orthorhombic chlorotrifluoromethane (space group Cmc21), pressurized to 2 GPa by HSE06+BSE -> binding energy of the first direct exciton 3.879 eV, E_X (lowest bright state) 7.116 eV, n at 589 nm including e–h interaction 1.559
tetragonal Sn3Ru4Mn (space group I4/mmm) by r2SCAN -> v_L (polycrystal) 5.484 km/s, shear sound speed (polycrystalline) 2.997 km/s, Debye temperature (elastic) 397.1 K
Sr3SiO (space group Imma) by HSE06 -> calculated VBM–CBM gap 0.62 eV; vs experiment: Sr3SiO (Pnma): optical gap 0.84 eV (from a Tauc plot for a direct gap, at room temperature, by diffuse reflectance, on a pressed powder)
tetragonal MnScNS (space group P4/mmm) by mBEEF -> power reflection coefficient at 589 nm 24.70 %, index of refraction at 589 nm 2.824, optical extinction coefficient at a wavelength of 589 nm 0.615, index of refraction at 193 nm 2.018, optical extinction coefficient at a wavelength of 193 nm 1.777
rhombohedral In2Al3AsBi4 (space group R3m) by r2SCAN -> volume 32.6 Å³/atom
cubic ScCaRaPO6 (space group F-43m), lattice parameters set to RaCaScSbO6 values by PBEsol -> electron effective mass 0.70 m_0
CsTcF6 (space group R-3m) by AM05+SOC (remark: doubtful: a missing or small moment may come from starting with too little spin, or none) -> density of states N(E) averaged over approximately E_F ± 0.2 eV 1.694 states/eV per atom
rhombohedral neptunyl fluoride (space group R-3m) by r2SCAN+D3(BJ) -> maximum local spin moment 0.790 μ_B